DFT results

| compound | space group | method | result | experiment |
|---|---|---|---|---|
| 10H-SiC | P3m1 | r2SCAN | refractive index n_⊥ for polarisation normal to c 2.562; refractive index for light polarized along the c axis 2.605 | SiC (hexagonal, P63mc): refractive index 2.6837 (at 501.7 nm, in the basal plane, 298 K); SiC (α): refractive index 2.691 (at 589 nm, along c, mean for alpha-type) |
| Be2PN3 | Cmc21 | r2SCAN | n (E ∥ a) 2.080; n_b 2.067; refractive index for light polarized along the c axis 2.118 | - |
| AlPO4 | I-4 | r2SCAN | refractive index n_⊥ for polarisation normal to c 1.449; refractive index for light polarized along the c axis 1.452 | AlPO4 (P3221): refractive index 1.529 (at 589 nm, along c, mineralogical optical data); AlPO4 (phase not stated): refractive index 1.5088 (single crystal, at 1600 nm, in the basal plane, 298 K) |
| ordered MgSe0.5S0.5 | I-42d | r2SCAN | refractive index n_⊥ for polarisation normal to c 2.004 | - |
| chalcopyrite NaPN2 | I-42d | r2SCAN | refractive index n_⊥ for polarisation normal to c 1.955; refractive index for light polarized along the c axis 1.939 | - |
| Pd4Ti3Sb4 | I-42m | r2SCAN | refractive index n_⊥ for polarisation normal to c 4.511; refractive index for light polarized along the c axis 4.468 | - |
| α-quartz BeF2 | P3121 | r2SCAN | refractive index n_⊥ for polarisation normal to c 1.343; refractive index for light polarized along the c axis 1.346 | BeF2 (phase not stated): refractive index 1.33 (at 590 nm), refractive index 1.328 (at 589 nm) |
| MgAl2GeN4 | I-42m | r2SCAN | refractive index n_⊥ for polarisation normal to c 2.108; refractive index for light polarized along the c axis 2.155 | - |
| MgCu2SiS4 | I-42m | r2SCAN | refractive index n_⊥ for polarisation normal to c 2.434; refractive index for light polarized along the c axis 2.522 | - |
| AlNaP2S6 | Fdd2 | r2SCAN | n (E ∥ a) 1.915; n_b 2.037; refractive index for light polarized along the c axis 2.226 | - |
| MgBeS2 | Cm | r2SCAN | n for E ∥ (θ = 55° from z, φ = 0° from x) 2.082; n for E ∥ (θ = 35° from z, φ = 180° from x) 2.089 | - |